| Compound | Space group | System | Method | Remark | Theoretical smallest valence-to-conduction band gap at the same k-point [eV] | measured |
|---|---|---|---|---|---|---|
| ferroelectric LiNbO3 | R3c | (11-20) surface, 5.1 Å film | HSE06@PBE | - | 5.524 | bulk LiNbO3 (R3c): smallest direct gap 4.0 eV (single crystal, 298 K, direct transition) |
| thallium bismuth ditelluride (TlBiTe2) | #166 | (11-20) surface, d_slab = 9.0 Å | GGA-PBE | - | 0.940 | - |
| beta-vanadia | - | - | HSEsol | - | 3.140 | V2O5 (Pmmn): smallest direct gap 2.3 eV (powder, diffuse reflectance) |
| (11-20)-oriented WZ aluminium arsenide surface | - | d_slab = 6.1 Å | HSE | - | 2.054 | bulk AlAs (F-43m): smallest direct gap 3.0 eV (300 K) |
| lead(II) selenide (PbSe) | - | (110) film, ≈13 Å thick, Pb → Ge substitution at the outermost Pb sites | r2SCAN+rVV10 | - | 0.659 | - |
| Zn2STe | R3m | (11-20) surface, 6.1 Å film | GGA-PBE | - | 2.067 | - |
| yttrium monoaluminate (YAlO3) | #167 | - | HSE06@PBE | - | 7.033 | - |
| cotunnite-type calcium dihydride | #62 | - | HSE06@PBE | - | 5.032 | - |
| (010)-oriented ordered Hf0.25Zr0.75O2 surface | #71 | d_slab = 6.9 Å | r²SCAN | - | 4.387 | - |
| (001)-oriented rock-salt strontia surface | #225 | d_slab = 7.8 Å | r²SCAN | - | 2.825 | bulk SrO (NaCl structure, Fm-3m): smallest direct gap 5.79 eV (2 K, at X) |
| ZnAs | Pbca | (001) surface, 11.5 Å film | rev-vdW-DF2 | - | 0.697 | - |
| (010)-oriented ordered Mg0.75Cd0.25O surface | #12 | d_slab = 6.2 Å | GGA-PBEsol | - | 0.929 | - |
| GaAlAs2 | P3m1 | - | GGA-PBEsol | - | 0.922 | - |
| (110)-oriented tetragonal zircon bismuth orthovanadate surface | - | d_slab = 7.7 Å | HSEsol | - | 3.348 | - |
| Sb4S3Se3 | Pmn21 | sheet, 2 layers | PBE0@PBE | - | 2.378 | Sb4S3Se3 (alloy, Pnma): band gap 1.33 eV (nanostructure, optical absorption) |
| half-Heusler FeTaSb | #216 | - | SCAN | - | 1.737 | - |
| Cd2MgCl6 | #162 | sheet, layer number N = 1 | GLLB-SC | - | 6.942 | - |
| WTaS4 | #8 | sheet, layer number N = 1 | GGA-PBE | doubtful: the gap is so narrow that the bands may be crossed or inverted | 0.264 | - |
| t-barium tin tetrafluoride | - | sheet, layer number N = 1 | HSE06@PBE | - | 5.567 | - |
| pyrite-type zinc disulfide | - | - | LDA | - | 1.589 | - |
| KI | Fm-3m | (001) surface, 10.5 Å film | HSE06@PBE | - | 4.938 | bulk KI (rocksalt, Fm-3m): band gap 6.0 eV |
| (100)-oriented ordered AlP0.2As0.8 surface | #119 | d_slab = 4.0 Å | HSE | - | 2.850 | - |
| (101)-oriented rutile germanium oxide surface | #136 | d_slab = 4.8 Å | r²SCAN | - | 4.190 | bulk GeO2 (rutile, P42/mnm): optical gap 5.35 eV (direct-allowed transition) |
| r-boron nitride | #160 | sheet, layer number N = 1 | HSE06@PBE | - | 6.170 | BN (hexagonal (layered), P63/mmc): smallest direct gap 6.42 eV (film, 300 K, photocurrent excitation spectroscopy) |
| silicon dioxide (SiO2) | - | (010) film, ≈9 Å thick, O → S substitution at the outermost O sites | HSE | - | 2.222 | - |
| vacancy-ordered double perovskite rubidium hexachlorotitanate(IV) | - | (111) surface, d_slab = 11.8 Å | LDA | - | 2.156 | - |
| SbGaSe2Te | #12 | sheet, number of layers: 2 | r2SCAN+D3(BJ) | - | 0.809 | - |
| (11-20)-oriented CuPt-ordered InP0.5As0.5 surface | - | d_slab = 10.6 Å | HSE | - | 1.601 | - |
| Ga2TeSe | R3m | - | PBE+D3(BJ) | - | 0.292 | GaTe0.5Se0.5 (alloy, monoclinic, C2/m): band gap 1.8 eV (nanostructure, photoluminescence) |
| (11-20)-oriented ordered Sc0.5Al0.5N surface | #187 | d_slab = 5.2 Å | HSE | - | 2.005 | - |
| beta-indium(II) selenide | - | sheet, layer number N = 1 | PBE+D3(BJ) | - | 1.696 | bulk InSe (P63/mmc): band gap 1.34 eV (single crystal, 17 K, optical absorption edge) |
| sodium yttrium chloride (Na3YCl6) | #148 | (11-20) surface, d_slab = 14.1 Å | r²SCAN | - | 5.149 | - |